Calculated properties

Compound, Symmetry, System, Functional, Atomic volume [A^3/atom], observed
HfV4C3, P63/mmc, at 2.5 GPa, r2SCAN, 11.1, -
L10 NiFe, P4/mmm, -, LDA, 10.3, volume 11.49 Å³/atom (diffraction)
TiZrHf2N4, Cmmm, -, PET-MAD-S 1.6 (machine-learned potential), 11.3, -
Hg5CdS3Te3, P3m1, -, PET-OMAD-S (machine-learned potential), 29.8, -
AlIn3O6, R3, "(0001) biaxial strain, ε = -1.6%", PBEsol, 11.4, -
AlInCdO4, Imma, "(001) biaxial strain, ε = +1.2%", PET-OMat-S (machine-learned potential), 12.7, -
Ti3VC2N2, R3m, -4.5% biaxial strain in the (0001) plane, PBEsol, 8.8, -
AlGaSb2, P-4m2, -, MACE-MPA-0 (machine-learned potential), 29.8, -
BiSbO4, Cmmm, -, MACE-MPA-0 (machine-learned potential), 14.7, "BiSbO4 (C2/c): volume 12.86 Å³/atom (293 K, diffraction)"
NbTaSi2, R-3m, -, r2SCAN, 16.9, -
4H-SiC, -, "ε_[0001] = -1%, uniaxial", GFN1-xTB (tight binding), 11.2, unstrained SiC (R3m): volume 10.36 Å³/atom (diffraction)
Sn3SrBa2O9, Cmmm, -, PBEsol, 13.9, -